DFT results

Calculations on LiZnPS4 (I-4) (at 2 GPa) with PBE yield a static dielectric constant ε$_{0}$ of 8. With PBEsol, we obtain for rhombohedral Na$_{2}$ClBr (R$\bar{3}$m, no. 166) (with the lattice vectors of Ag$_{2}$ClBr) an elastic tensor component C$_{33}$ of 50.22 GPa, an elastic tensor component C$_{44}$ of 26.66 GPa, a VRH Poisson's ratio of 0.299, a longitudinal wave velocity of the polycrystalline aggregate of 4.426 km s⁻¹, a transverse sound velocity v$_{t}$ of the polycrystalline aggregate of 2.370 km s⁻¹ and a Θ$_{D}$ (elastic) of 282.5 K. With PBEsol+D3(BJ), we obtain for a sheet of SnS2 (+3% biaxial strain in its plane) (remark: without LO-TO splitting) a highest Γ-point phonon frequency of 345 cm⁻¹. Calculations on tetragonal Ruddlesden–Popper La4310 (+1.6% (001) biaxial strain) with PBEsol (remark: doubtful) yield a net magnetic moment μ of 0.0 Bohr magnetons per atom. With PBEsol, we obtain for orthorhombic GaAlP$_{2}$ (Pmc2$_{1}$, no. 26) (uniaxial strain ∥ [001]: -1.2%) a m$_{h}$* (harmonic average over directions) of 0.375 m_e, an energy relative to the unstrained structure of 1.511 meV per atom and a uniaxial stress (tension positive) of -1.986 GPa. With PET-MAD-S 1.6 (machine-learned potential), we obtain for tetragonal Mo$_{2}$Al$_{3}$ (I4/mmm, no. 139) an average volume per atom of 15 Å³ per atom. Calculations on rhombohedral SrAl$_{2}$ZrO$_{6}$ (R32, no. 155) (under 12 GPa pressure) with PBE (remark: doubtful) yield a m$_{h}$* (harmonic average over directions) of 1.938 m_e. Calculations on tetragonal Ti$_{10}$CrSb$_{5}$ (I422, no. 97) with PBE yield a net magnetic moment μ of 0.0 Bohr magnetons per atom. With LDA, we obtain for rhombohedral InSbSe$_{3}$ (R3m, no. 160) (remark: doubtful: the gap is so narrow that the bands may be inverted) an average electron effective mass of 0.22 m_e. Calculations on a sheet of Hf$_{4}$P$_{2}$Se$_{3}$OCl$_{2}$ with PBE (remark: doubtful) yield a conduction band minimum below the vacuum level of 4.8 eV. With vdW-DF-cx, we obtain for tetragonal RbSr$_{3}$AsSe$_{2}$ (P4/mmm, no. 123) a formation enthalpy of -1.4 eV/atom. Calculations on rhombohedral magnesium germanium nitride (R3m, no. 160) (under 5 GPa pressure) with PBEsol+D3(BJ) yield a calculated smallest valence-to-conduction band gap at the same k-point of 0.308 eV. As measured, MgGeN2 (Pna21) has a band gap of 4.28 eV (film, optical transmittance). With r2SCAN, we obtain for CsNaF2 (R-3m) (+1% biaxial strain in the (0001) plane) a calculated smallest valence-to-conduction band gap at the same k-point of 6.181 eV. With PBE, we obtain for W4SeS7 (Cm) (-3.6% biaxial strain in the (100) plane, other dimensions held) a m$_{h}$* (harmonic average over directions) of 0.781 m_e. With LDA, we obtain for rhombohedral Ti$_{2}$Si$_{3}$C$_{3}$Sn$_{2}$ (R3m, no. 160) an average volume per atom of 15 Å³ per atom. Calculations on tetragonal Ni$_{4}$SiGe$_{3}$ (I4mm, no. 107) with MACE-MPA-0 (machine-learned potential) yield an elastic tensor component C$_{44}$ of 56.93 GPa, a VRH Poisson's ratio of 0.362, a longitudinal wave velocity of the polycrystalline aggregate of 5.047 km s⁻¹, a transverse sound velocity v$_{t}$ of the polycrystalline aggregate of 2.345 km s⁻¹ and a Θ$_{D}$ (elastic) of 336.0 K. Calculations on orthorhombic palladium disulfide (Pbca, no. 61) with LDA yield a formation enthalpy of -0.4 eV/atom. Experiment gives PdS2 (Pbca) a formation enthalpy of -81 kJ/mol (298 K, thermochemical tables). With HSE06, we obtain for cubic Ca$_{4}$GeBr$_{4}$ (P$\bar{4}$3m, no. 215) a calculated smallest valence-to-conduction band gap at the same k-point of 0.926 eV. Calculations on orthorhombic CaSn (Cmcm, no. 63) with PBEsol yield an average volume per atom of 29 Å³ per atom. With PBE, we obtain for rhombohedral lithium orthotellurate (R$\bar{3}$, no. 148) an average volume per atom of 10 Å³ per atom. When it is measured, the volume is 9.70 Å³/atom (diffraction). Calculations on hexagonal K$_{5}$NaTe$_{3}$ (P$\bar{6}$2m, no. 189) with PBE yield a formation enthalpy of -0.9 eV/atom. With rSCAN, we obtain for monoclinic AuB$_{3}$P$_{3}$ (Pm, no. 6) a N(E) within ~0.2 eV of E$_{F}$ of 0.154 states/eV per atom. With r2SCAN, we obtain for tetragonal GeBiInTe$_{4}$ (I$\bar{4}$m2, no. 119) (under 2 GPa pressure) (remark: doubtful) a N(E) within ~0.2 eV of E$_{F}$ of 0.223 states/eV per atom. Calculations on a sheet of BiGe$_{2}$SbS$_{5}$ (under an in-plane biaxial strain of +1.5%) with PW91 (remark: doubtful) yield a conduction band minimum below the vacuum level of 5.0 eV. Calculations on cubic YFeNi$_{4}$Se$_{8}$ (F$\bar{4}$3m, no. 216) (under 6 GPa pressure) with PBEsol yield a N(E) within ~0.4 eV of E$_{F}$ of 0.703 states/eV per atom, a DOS spin polarization near E$_{F}$ of -15.88 % and a highest spin magnetic moment among all atomic sites of 2.575 μ_B. With PBEsol+D3(BJ), we obtain for rhombohedral Al$_{2}$AsSb (R3m, no. 160) (-1% (11$\bar{2}$0) biaxial strain) an average volume per atom of 25 Å³ per atom. Calculations on rhombohedral Ge$_{3}$Ga$_{2}$Te$_{6}$ (R3m, no. 160) (+1% (0001) biaxial strain) with rev-vdW-DF2 yield a lattice constant a of 4.150 Å, a lattice parameter c of 60.91 Å, a theoretical density of 6.159 g/cm^3, a mean NN distance of 2.831 Å, a minimum distance from Te to its nearest neighbors of 2.809 Å and a maximum distance from Te to its first-shell neighbors of 2.989 Å. Calculations on hexagonal cadmium telluride with SevenNet-l3i5 (machine-learned potential) yield an average volume per atom of 36 Å³ per atom. In the lab, CdTe (F-43m) shows a volume of 34.01 Å³/atom (diffraction). Calculations on InGaAl2N4 (P-42m) with PBEsol yield a lowest zone-centre optic mode frequency (negative when imaginary) of 152.9 cm⁻¹ and a mean high-frequency relative permittivity of 5.691. Calculations on La2CoMnO6 (Fm-3m) with LDA yield a theoretical density of 7.637 g/cm^3, a mean NN distance of 2.033 Å, a lattice constant a of 7.514 Å and a mean distance d$_{avg}$ of the 6 nearest atoms from the Co site of 1.880 Å. Calculations on β-SnSe (Cmcm) (+1.5% biaxial strain in the (010) plane, other dimensions held) with rev-vdW-DF2 yield an average electron effective mass of 0.09 m_e. Calculations on cubic Sr$_{2}$HfZrO$_{6}$ (Fm$\bar{3}$m, no. 225) with HSE06@PBE yield a calculated smallest valence-to-conduction band gap at the same k-point of 5.394 eV.